| crystal | space group | system | method | remark | result | measured |
|---|---|---|---|---|---|---|
| tetragonal Pt₂ZrCo₂ | No. 139 | - | MACE-MPA-0 (machine-learned potential) | - | min. optical phonon freq. at Γ (imag. as negative) 78.09 cm^-1 | - |
| PtGe3Se3Te | P4/mmm | - | PET-MAD-S 1.6 (machine-learned potential) | - | E_f -0.1 eV atom⁻¹ | - |
| In2Ga2P3As | R3m | - | PET-OMat-S+D3(BJ) (machine-learned potential) | - | volume 24 Å³/atom | - |
| tetragonal PbAl₂SrO₆ | No. 123 | - | PBE | - | density 6.619 g/cm3; mean nearest-neighbor separation 2.065 angstrom; unit-cell edge length a 3.827 angstrom; cell length c 7.620 angstrom; average distance from the Pb site to its 12 nearest neighbors 2.682 angstrom | - |
| tetragonal Al₅NiCo₄ | No. 83 | (001) plane strained biaxially by -3.6%, remaining dimensions unchanged | SevenNet-0 (machine-learned potential) | - | strain energy 40.43 meV atom⁻¹; average in-plane stress (tensile positive) -16.82 GPa | - |
| orthorhombic BiGaNi₂ | No. 31 | +0.75% [001] uniaxial strain | SevenNet-l3i5 (machine-learned potential) | - | volume 16 Å³/atom | - |
| orthorhombic MoWN₂ | No. 25 | - | PBEsol | - | density of states within about 0.2 eV of the Fermi energy 0.502 states/eV per atom; Fermi-surface average of vF 5.692 10⁵ m/s | - |
| rhombohedral Ti₄MgO₈ | No. 166 | (0001) in-plane biaxial strain of +0.5% | PBEsol | - | lattice strain Δd/d0 of the (0001) planes -0.360 % | - |
| anatase hafnium oxide | - | - | LDA | without LO-TO splitting | highest phonon wavenumber at q = 0 (without LO–TO splitting) 676 cm^-1 | HfO2 (P21/c): highest zone-centre phonon = 773 cm⁻¹ (Raman scattering) |
| Ga2Al2PAs3 | P-4m2 | -0.5% biaxial strain in the (001) plane | PBEsol | without LO-TO splitting | highest phonon wavenumber at q = 0 (without LO–TO splitting) 422 cm^-1 | - |
| orthorhombic Zr₂CaBaO₆ | No. 38 | - | PBE | - | electron band mass 0.75 m_e | - |
| rhombohedral Pb₂SeTe | No. 166 | - | MACE-MPA-0 (machine-learned potential) | - | volume 33 Å³/atom | - |